DFT results

We ran HLE16 on a (100) slab of triclinic CuNb2O6 (copper niobate) (P-1, triclinic) (10.9 Å thick) (remark: not the ground state) and found that its ionization potential is 8.22 eV. We ran BEEF-vdW on a neutral Ag vacancy (4-fold site) in Sr2Ag3Zn4Sn (P-4m2) (30-atom cell, from the pure elements) (remark: doubtful: it includes the strain energy of another functional's geometry) and found that its defect formation energy is 0.39 eV. When a thin film exposing the (010) face of La5FeAg2 (thickness t ≈ 12 Å (ordered-cell indices), Ce substitution at the outermost La sites) is calculated with r²SCAN, the density of states within about 0.2 eV of the Fermi level is 1.349 states/eV per atom. We ran PBEsol on an Os-on-Ru substitution in cubic TiRuFeAl (F-43m, cubic) (substitution level 1/8) and found that its lattice constant a is 5.914 Å, its mean distance from the doped site to its 8 nearest neighbours is 2.569 Å and its change in volume per atom is 0.192 %. We ran HSE06 on an O-on-N substitution (site 2 of 2) in monoclinic Sc5ZrN6 (C2/m, monoclinic) (substitution level 1/18) and found that its density of states within about 0.4 eV of the Fermi level is 0.139 states/eV per atom. We ran HISS on P substituting for C in Sc8C3Se3O (R-3m) (1 in 6) and found that its density of states within about 0.4 eV of the Fermi level is 0.266 states/eV per atom. We ran TASK on rhombohedral Mn3WO6 (R3, rhombohedral) and found that its calculated widest gap near the Fermi level is 2.416 eV and its calculated gap between filled and empty levels is 2.416 eV. We ran HISS on the (101) surface of Ag4CuZn5 (P4/mmm) (11.5 Å film) and found that its work function is 4.27 eV. When monoclinic Y2AuZn5 (P2_1/m, monoclinic) is calculated with PBEsol, the lattice constant a is 4.161 Å, the lattice constant b is 8.860 Å and the lattice constant c is 8.223 Å. We ran PBEsol on orthorhombic Ca2PdCuAl4 (Amm2, orthorhombic) and found that its bulk modulus is 63 GPa. When a C-on-B substitution in orthorhombic Ti4BN2 (Cmcm, orthorhombic) (substitution level 1/6) is calculated with HISS, the density of states within about 0.4 eV of the Fermi level is 0.264 states/eV per atom. We ran r2SCAN+SOC on the (110) surface of MgHfCuZn (F-43m) (4.5 Å film) and found that its density of states within about 0.2 eV of the Fermi level is 0.571 states/eV per atom. We ran SCAN+rVV10 on an I-on-Se substitution (site 2 of 2) in triclinic ZnIn2S2Se2 (P1, triclinic) (substitution level 1/10) (remark: doubtful: it includes the strain energy of another functional's geometry) and found that its substitution energy is 1.40 eV. We ran LDA on a Nb-on-In substitution in hexagonal YInO3 (yttrium indium oxide) (P6_3cm, hexagonal) (substitution level 1/6) (remark: doubtful: it includes the strain energy of another functional's geometry) and found that its substitution energy is -2.13 eV. When Ca2HfIr3 (P63/mmc) is calculated with HSE12, the density of states within about 0.4 eV of the Fermi level is 0.442 states/eV per atom. We ran PBEsol on orthorhombic FeP4 (iron tetraphosphide) (C222_1, orthorhombic) and found that its volume is 13.7 Å³ per atom. As measured, FeP4 (C2221) has a volume of 14.13 Å³/atom (diffraction). When a (0001) slab of rhombohedral MgMn2F6 (R-3, rhombohedral) (10.1 Å thick) is calculated with PBEsol, the calculated band gap is 2.41 eV. When Sr2Ca3Bi2O2 (P-4m2) is calculated with MS0, the volume is 26.5 Å³ per atom. When tetragonal La2Ir3AgGa4 (P-4m2, tetragonal) is calculated with r2SCAN+SOC, the density of states within about 0.4 eV of the Fermi level is 0.653 states/eV per atom. When InGaS2Se (Cmc21) is calculated with rVV10 (remark: without LO-TO splitting), the top optical phonon is 353 cm⁻¹. When a (010) slab of orthorhombic Mo6Ag (Fmmm, orthorhombic) (10.9 Å thick) is calculated with r²SCAN, the mean distance to the nearest neighbour is 2.640 Å, the distance between the film's outermost nuclei is 9.137 Å and the shortest distance between two atoms is 2.526 Å. We ran HSE06 on In substituting for Au (next to 8 Au and 2 Zn) in BaAu11Zn (C2/m) (9.09% In) and found that its density of states within about 0.4 eV of the Fermi level is 0.215 states/eV per atom. When monoclinic CdHgZn2Te4 (Pm, monoclinic) is calculated with GAM, the volume is 35.2 Å³ per atom. We ran PBEsol on a (110) slab of orthorhombic Zn2ZrGe2 (Cmcm, orthorhombic) (11.2 Å thick) and found that its work function is 4.53 eV.